Computed values

zinc-blende BP in F-43m; PBEsol; theoretical smallest direct gap 3.368 eV; vs experimental value: BP (F-43m): smallest direct gap 4.25 eV (film, photo- and electroreflectance)
Cd8SnSiGe2 in I4/mmm; LDA; formation energy 0.14 eV per atom
rhombohedral Ti4C3N in R-3m; PBE; formation energy -1.13 eV per atom
wurtzite InN in P63mc, biaxially strained by +3% in the (0001) plane; GFN1-xTB (tight binding); volume 18.0 Å³ per atom; vs experimental value: unstrained InN (P63mc): volume 15.39 Å³/atom (diffraction)
trigonal ZrSiC2 in P3m1; rev-vdW-DF2; theoretical smallest direct gap 1.146 eV
wurtzite MgTe in P63mc, +1.2% biaxial strain in the (0001) plane; r2SCAN+D3(BJ); volume 33.6 Å³ per atom; vs experimental value: unstrained MgTe (P63mc): volume 32.42 Å³/atom (diffraction)
KMgBi in P4/nmm, +1.5% shear strain between [100] and [001]; PET-OMAD-S (machine-learned potential); energy relative to the unstrained cell 0.216 meV/atom; shear stress 0.145 GPa
cubic FeBiSr2O6 in Fm-3m; MACE-MPA-0 (machine-learned potential) (remark: not the ground state); bulk modulus 146 GPa
tetragonal MnNiSrAs2 in I-4m2; r²SCAN; formation energy -0.79 eV per atom
W4Se7Te in P3m1, -3% biaxial strain in the (0001) plane; GFN1-xTB (tight binding); volume 17.9 Å³ per atom
BiSbSTe2, freestanding sheet; PBE; theoretical band gap 0.81 eV
cubic TaBaO3 in Pm-3m; MACE-MPA-0 (machine-learned potential); formation energy -3.00 eV per atom
monoclinic CsHSO4; PBE+D3(BJ); electron effective mass 0.48 electron masses
ZrGe3O8 in Cmmm; PBEsol; elastic Debye temperature 672.5 K
rhombohedral ordered Sn0.2Si0.8C in R3m, biaxially strained by +2.4% in the (10-10) plane; LDA; volume 11.7 Å³ per atom
body-centered cubic Ru; PBE; density 11.83 g/cm³; mean distance to the nearest neighbour 2.641 Å; lattice constant a 3.050 Å; shortest distance from Ru to another atom 2.641 Å; vs experimental value: Ru (hcp, P63/mmc): density 12.4 g/cm³ (298 K)
tetragonal AlIn2N3 in I-4m2; PET-OMat-S (machine-learned potential); volume 14.1 Å³ per atom
orthorhombic ordered Sn0.125Si0.375Ge0.5 in Pmm2, biaxially strained by -4.5% in the (001) plane; r²SCAN; volume 21.6 Å³ per atom
hexagonal WSeTe in P63mc; PBE+D3(BJ) (remark: without LO-TO splitting); highest zone-center phonon 280 cm⁻¹
AgCuN in P63/mmc; PBE; formation energy 0.79 eV per atom
cubic AgYCs2F6 in Fm-3m, biaxially strained by +3% in the (110) plane; r²SCAN; electron effective mass 0.55 electron masses
ordered Hf0.5Zr0.5O2, freestanding sheet, -1% in-plane uniaxial strain perpendicular to the shortest lattice vector; PBE; electron affinity 3.27 eV
hexagonal Zn6Gd2Si3 in P-62m; PBE+U; magnetic moment 0.00 μB per atom
trigonal ordered Si0.5Ge0.25Sn0.25 in P3m1; rVV10; density of states within about 0.2 eV of the Fermi level 0.249 states/eV per atom
zinc blende GaP in F-43m; GFN1-xTB (tight binding); shear modulus (Hill average) 39.30 GPa; Young's modulus (Hill average) 99.01 GPa; elastic constant C11 105.3 GPa; elastic constant C12 50.27 GPa; elastic constant C44 49.90 GPa; Poisson's ratio (Hill average) 0.260; vs experimental value: shear modulus 56.5 GPa, Young's modulus 142.9 GPa (zincblende, isotropic polycrystal average), C11 140.5 GPa (298 K), C12 63 GPa (zincblende), C44 70.33 GPa (single crystal, 300 K), Poisson's ratio 0.31 (single crystal)
tetragonal NiLi2OF2 in P4/nmm; PBE+U; lattice constant a 2.928 Å; lattice constant c 12.35 Å
3R-GaSe; LDA; theoretical band gap 0.53 eV; vs experimental value: band gap 2.0 eV
delafossite CrAgO2; PBEsol; density of states within about 0.2 eV of the Fermi level 0.593 states/eV per atom; mean Fermi velocity 1.714 10⁵ m/s; spin polarisation near the Fermi level 85.08 %; largest spin moment on one atom 2.256 μB
rhombohedral ZnCdSSe in R3m; PBE; theoretical smallest direct gap 1.052 eV; vs experimental value: Cd0.5Zn0.5S0.5Se0.5 (wurtzite, P63mc): band gap 2.45 eV (film, 300 K, optical transmission)
rhombohedral Zn4MgS4Se in R3m; PBEsol; theoretical band gap 1.62 eV
rhombohedral Mg6CdSe2Te5 in R3m; MACE-MPA-0 (machine-learned potential); lowest optical phonon at the zone centre (negative if imaginary) 18.41 cm⁻¹
monoclinic ordered Sn0.5Si4.5C in Cm, uniaxial [010] strain of -3%, laterally clamped; PBEsol (remark: doubtful); energy relative to the unstrained cell 8.543 meV/atom